DFT results

| Compound | Space group | Case | Functional | Remark | Result | observed |
|---|---|---|---|---|---|---|
| CoNiIn | P3m1, no. 156 | (0001) biaxial strain, ε∥ = +3%, ε⊥ = 0 | DFT-PBE | - | electronic density of states near the Fermi level (within about 0.2 eV) 1.022 states/eV per atom; spin polarisation near the Fermi level -50.41 %; largest atomic spin magnetic moment 1.173 μB | - |
| zuktamrurite (FeP2) | - | - | DFT-PBEsol | without LO-TO splitting | top zone-centre optical mode 495 cm^-1 | - |
| Sr2ZrTiO6 | I4/m | - | MACE-MPA-0 (machine-learned potential) | - | total energy with respect to the Amm2 structure -18.66 meV/atom | - |
| CdAgPO4 | Cmcm, no. 63 | -1% (001) biaxial strain | DFT-PBEsol | - | mean atomic volume 12.3 Å^3/atom | - |
| Cd2SSe | P3m1, no. 156 | under uniaxial strain of +0.5% in the [0001] direction | Stillinger-Weber (force field) | - | lowest ω_opt(Γ) (< 0 if imaginary) 84.50 cm^-1 | - |
| Ni3Cu | Cmmm, no. 65 | - | PET-OMat-S (machine-learned potential) | - | E_form 0.02 eV/atom | - |
| YSc4In2N7 | R3m, no. 160 | - | DFT-PBEsol | - | electron effective mass 0.47 m_0 | - |
| MgHfAs2 | R-3m, no. 166 | - | PET-OMAD-S (machine-learned potential) | - | E_form -0.80 eV/atom | - |
| Ti3Co3GeSi2 | P-62m, no. 189 | - | DFT-PBEsol | - | mean atomic volume 12.9 Å^3/atom | - |
| PtIrGeSi | Pmn21 | - | PET-OMat-S (machine-learned potential) | - | bulk modulus B0 180 GPa | - |
| LiGeNbO5 | Pnma, no. 62 | under uniaxial strain of -1.5% in the [100] direction | PET-OMAD-S (machine-learned potential) | - | mean atomic volume 12.2 Å^3/atom | unstrained LiGeNbO5 (Pnma): volume 12.18 Å³/atom (diffraction) |
| KSnP | P63mc | - | LDA+SOC | - | electron effective mass 0.13 m_0 | - |
| Hf2VN3 | I4/mmm, no. 139 | - | TPSS | - | net magnetic moment μ 0.25 μB/atom | - |
| Al2SeS | - | two-dimensional structure | DFT-PBEsol | - | CBM depth below vacuum 3.95 eV | - |
| cubic NbC | - | - | DFT-PBEsol | without LO-TO splitting | top zone-centre optical mode 545 cm^-1 | zone-centre TO phonon 17 THz, or 567 cm⁻¹ (zone-centre optical mode, TO and LO not distinguished) |
| Li5NCl2 | R-3m, no. 166 | ε = +1.5% along [1-100], all other strain components zero | DFT (r2SCAN) | - | average nearest-neighbour interatomic distance 2.191 Å; min. Cl–1NN distance 2.517 Å; longest Cl–neighbour distance in the first coordination sphere 2.590 Å | - |
| MgZn2Sn3O6 | P4mm, no. 99 | - | vdW-DF-cx | doubtful: it includes the strain energy of another functional's geometry | E_form -1.55 eV/atom | - |
| LiBiI4 | Imma, no. 74 | - | DFT (r2SCAN) | - | longest Bi–neighbour distance in the first coordination sphere 3.121 Å | - |
| RbMoIn2F6 | Fm-3m | - | MACE-MPA-0 (machine-learned potential) | - | mean atomic volume 21.0 Å^3/atom | - |
| CuAu-ordered CuInS2 | P-4m2, no. 115 | under uniaxial strain of +1% in the [100] direction | PET-OMAD-S (machine-learned potential) | - | mean atomic volume 20.8 Å^3/atom | unstrained CuInS2 (I-42d): volume 21.04 Å³/atom (diffraction) |
| ZrFe6Ge6 | P6/mmm, no. 191 | -2.4% (11-20) biaxial strain | DFT (r2SCAN) | - | a-axis length 4.991 Å; c 7.965 Å; density 8.181 g/cm³; average nearest-neighbour interatomic distance 2.486 Å; min. Ge–1NN distance 2.451 Å; longest Ge–neighbour distance in the first coordination sphere 2.735 Å | unstrained ZrFe6Ge6 (P6/mmm): a = 5.065, c = 8.057 Å (powder X-ray diffraction) |
| RbAgO | I4/mmm, no. 139 | - | HSE06@PBE | - | calculated Eg (direct) 2.981 eV | - |
| Mg2SeTe | R3m, no. 160 | - | rev-vdW-DF2 | - | hole eff. mass (directional harmonic avg.) 0.441 m_0 | - |
| GaAl6P7 | Cm, no. 8 | (010) biaxial strain, ε∥ = -3%, ε⊥ = 0 | PBE0 | - | calculated Eg (direct) 2.984 eV | - |